Computed values

MnP-type iridium monosilicide in Pnma, #62; r²SCAN+rVV10; formation energy per atom -0.7 eV per atom [lab value: formation enthalpy -134 kJ/mol (298 K)]
CeCu2Si2 in I4/mmm, #139; LDA; volume 15 Å³/atom [lab value: volume 16.59 Å³/atom (198 K, diffraction)]